Calculated properties

According to rev-vdW-DF2, selenium monosulfide (SeS) [P1] (remark: doubtful: it relaxed to a cell whose proportions differ from the given one's by over 8%) has a V/N of 24.2 Å³/atom.
According to PET-OMat-S (machine-learned potential), Cd3SnSe2Te2 [P4mm] (remark: doubtful: it relaxed to a cell whose proportions differ from the given one's by over 8%) has a V/N of 28.4 Å³/atom.
At the MACE-MPA-0 (machine-learned potential) level, Hf2GeSiO8 [I-4] shows a V/N of 10.3 Å³/atom.
At the DFT (r2SCAN) level, Hf11Ru [Immm] ((010) biaxial strain, ε = -3.6%) shows a V/N of 20.8 Å³/atom.
As measured, C10H20N6NiO8S2 (P-1) at ambient pressure has a volume of 9.36 Å³/atom (293 K, diffraction). At the rVV10 level, C10H20N6NiO8S2 [P-1] (under 0.5 GPa) shows a V/N of 8.9 Å³/atom.
According to HISS, Zr2CoPtCu2Sn2 [P-4m2] has a V/N of 16.3 Å³/atom.
At the SevenNet-l3i5 (machine-learned potential) level, double perovskite strontium aluminum tantalate [Fm-3m] shows a V/N of 12.2 Å³/atom.
At the hybrid DFT (HSE06) level, Fr2NaLiSe2 [P-4m2] (+3% [100] uniaxial strain) shows a V/N of 33.3 Å³/atom.